Benchmark for C4H14Br2N2 (P21/c)

Volume: expt.: 10.26 Å³/atom (293 K, diffraction) | calculated: r²SCAN+rVV10 9.87 Å³/atom